Within DFT-r2SCAN, Mn2N in P63/mmc (at 6 GPa) is found to have a volume of 8.4 Å3/atom.
Within DFT-PBEsol, Zn2GeTe4 in I-42m (+1.5% uniaxial strain along [100]) is found to have a volume of 29.9 Å3/atom.
Pb$_5$Se$_4$Te in R-3m (-2% (0001) biaxial strain) was studied in HISS+SOC, where its volume equals 29.3 Å3/atom.
GaZn$_2$Rh in P6$_3$/mmc was studied in PET-OMat-S (machine-learned potential), where its volume equals 15.7 Å3/atom.
ZnMg$_2$O$_3$ in P-3m1 was studied in DFT-PBEsol, where its volume equals 9.5 Å3/atom.
Within DFT-HSE06, Cu$_4$W in C2/m is found to have a volume of 13.1 Å3/atom.
Zn$_2$Cd$_2$SeS$_3$ in C2 was studied in DFT-r2SCAN, where its volume equals 23.0 Å3/atom.
Within DFT-HSE06, HgMgLiP in F-43m is found to have a volume of 18.2 Å3/atom.
Within DFT-r2SCAN, Au$_3$Pt$_2$Sr in P6/mmm is found to have a volume of 20.2 Å3/atom.
Ga$_2$NiV in P4/mmm was studied in DFT-r2SCAN, where its volume equals 12.8 Å3/atom.
Within DFT-PBEsol, GaRh$_2$BaAs in I4mm (+0.5% (100) biaxial strain) is found to have a volume of 20.6 Å3/atom.
When InP (F-43m) is measured, the volume is 25.03 Å³/atom (diffraction). zinc-blende InP in F-43m was studied in DFT-r2SCAN, where its volume equals 25.7 Å3/atom.
Within DFT-PBEsol, TlCaSbBr$_2$Cl$_4$ in C2 (+1.5% uniaxial deformation along [001]) is found to have a volume of 33.3 Å3/atom.
In the lab, Ga2S3 (Cc) shows a volume of 21.34 Å³/atom (294 K, diffraction). Ga2S3 in R-3 was studied in DFT-HSE06, where its volume equals 18.7 Å3/atom.
AlGa$_3$N$_3$As in P3m1 was studied in DFT (LDA), where its volume equals 13.2 Å3/atom.
Experiment gives BCl3 (P63/m) at ambient pressure a volume of 26.21 Å³/atom (diffraction). boron trichloride in P6$_3$/m (at a pressure of 4 GPa) was studied in HSE06+D3, where its volume equals 20.8 Å3/atom.